DFT results

formula	symmetry	system	method	remark	result	expt.
15R-ZnS	R3m	-	GGA-PBEsol	-	static dielectric constant 8.9	ZnS (phase not stated): static permittivity = 8.6 (at 94 GHz)
ordered Mg₀.₅Zn₀.₅O	Cm, no. 8	+0.75% uniaxial strain along [100]	PET-OMAD-S (machine-learned potential)	-	volume 11.9 Å³/atom	-
CuMg₄O₅	I4/mmm, no. 139	-2% biaxial strain in the (001) plane	GGA-PBEsol	-	volume 9.1 Å³/atom	-
ferroelectric orthorhombic HfO₂	-	-	GGA-PBEsol	-	volume 10.9 Å³/atom	HfO2 (P21/c): volume = 11.53 Å³/atom (diffraction)
GeTi	F4̄3m, no. 216	on the lattice of SnGe	GGA-PBEsol	-	Poisson's ratio (Hill average) 0.426; longitudinal speed of sound in a polycrystal 3.226 km/s; transverse speed of sound in a polycrystal 1.159 km/s; elastic Debye temperature 128.2 K	-
MnO₂	P4₂nm, no. 102	+2% biaxial strain in the (001) plane, other dimensions held	GGA-PBE	-	mean distance to the nearest neighbour 1.884 Å; shortest distance from Mn to its first shell of neighbours 1.884 Å; longest distance from Mn to its first shell of neighbours 1.961 Å	-
MoS₃SeV	P3m1, no. 156	-	PET-OMat-S (machine-learned potential)	doubtful: it includes the strain energy of another functional's geometry	formation energy -0.82 eV/atom	-
Be₃CdO₄	Pm, no. 6	-	GGA-PBEsol	-	static dielectric constant 9.3	-
STeW	P6₃mc, no. 186	-	r²SCAN	-	theoretical band gap 0.72 eV	-
sigma-phase AlTa₂	-	at 10 GPa	GGA-PBEsol	-	volume 15.9 Å³/atom	-
C₄Ge₂Pb₃Ta₃	P3m1, no. 156	-	LDA	-	formation energy 0.77 eV/atom	-
InAl4P5	R3m	-	PET-OMAD-S (machine-learned potential)	-	volume 21.4 Å³/atom	-
TaZrS4	P-6m2	-	PBE+D3(BJ)	-	density 5.504 g/cm³; mean distance to the nearest neighbour 2.518 Å; lattice constant a 3.412 Å; lattice constant c 11.98 Å; mean distance from the Zr site to its 6 nearest neighbours 2.541 Å	-
SiZr	Cmmm, no. 65	-	vdW-DF-cx	-	volume 17.8 Å³/atom	SiZr (Cmcm): volume = 17.49 Å³/atom (diffraction)
Ge₂PbSi	P4̄m2, no. 115	-1.2% uniaxial strain along [100]	LDA	-	energy relative to the unstrained cell 1.176 meV/atom; uniaxial stress, positive in tension -1.252 GPa	-
Al₂GaN₆Sc₃	Cm, no. 8	+2.25% shear strain between [100] and [001]	GGA-PBEsol	-	hole mass (harmonic mean over directions) 1.534 m_e; energy relative to the unstrained cell 1.978 meV/atom; shear stress 2.315 GPa	-
LuO₆SeTi	P312, no. 149	-	GGA-PBE	-	lattice constant a 5.081 Å; lattice constant c 4.734 Å; density 6.241 g/cm³; mean distance to the nearest neighbour 1.967 Å; shortest distance from Ti to its first shell of neighbours 1.969 Å; longest distance from Ti to its first shell of neighbours 1.969 Å	-
Fe₃Pt₂	I4/mmm, no. 139	-	r²SCAN	-	density of states within about 0.2 eV of the Fermi level 0.685 states/eV per atom; spin polarisation near the Fermi level -63.49 %; largest spin moment on one atom 3.090 μB	-
Co₂Hf	Fd3̄m, no. 227	-	LDA	-	density of states at the Fermi level 1.374 states/eV per atom; largest spin moment on one atom 0.000 μB	-
BaCuTeF	P4/nmm	-	LDA	-	electron effective mass 0.32 m_e	-
FeHg₁₃	C2/m, no. 12	-	r²SCAN	-	magnetic moment 0.21 μB/atom	-
NbWCO	Pmma	-	GGA-PBEsol	-	volume 10.9 Å³/atom	-
hexagonal close-packed Ti	-	+0.5% biaxial strain in the (0001) plane	GFN1-xTB (tight binding)	-	lowest optical phonon at the zone centre (negative if imaginary) 152.8 cm⁻¹	-
As₂GeS₄	Pnma, no. 62	-	GGA-PBE	-	density 3.601 g/cm³; mean distance to the nearest neighbour 2.364 Å; lattice constant a 9.819 Å; lattice constant b 3.659 Å; lattice constant c 18.01 Å; mean distance from the Ge site to its 6 nearest neighbours 2.819 Å	-